Compound & Space group & Case & Theory & Remark & Result & lab value \\
\hline
monoclinic calcium gadolinium oxoborate & Cm & r2SCAN-optimized structure & DFT-HSE06 & on the structure from r²SCAN, of the electrons alone, at long wavelengths & refractive index 1.71; linear birefringence 0.0359 & size of the birefringence 0.033 (single crystal, at 1064 nm) \\
perovskite potassium zinc trifluoride & Pm-3m & - & r2SCANh & - & ion-clamped dielectric constant 2.21 & electronic permittivity 2.17 (single crystal, infrared reflectivity at room temperature) \\
cubic perovskite barium lithium fluoride & - & - & HSE06+D3 & - & cell volume per atom 12 Å³ per atom & - \\
double perovskite Cs2TlAgBr6 & - & - & r2SCAN+rVV10 & - & cell volume per atom 34 Å³ per atom & - \\
monoclinic RbBa2P5O15 & Pc & - & DFT-r2SCAN & - & theoretical band gap E_g 6.0 eV & - \\
hexagonal close-packed titanium & - & - & r2SCAN+D4 & - & bulk elastic modulus 118 GPa & bulk modulus 105.1 GPa (300 K) \\
double perovskite lanthanum magnesium titanate & - & - & revPBE+D3 & - & heat of formation -3.3 eV per atom & - \\
m-gallium monotelluride & - & - & vdW-DF3-opt2 & - & unit-cell parameter a 17.317 Å; b 4.127 Å; unit-cell edge length c 10.464 Å; beta 103.27 deg & a = 17.404, b = 4.077, c = 10.456 Å (on the paper's own axes) \\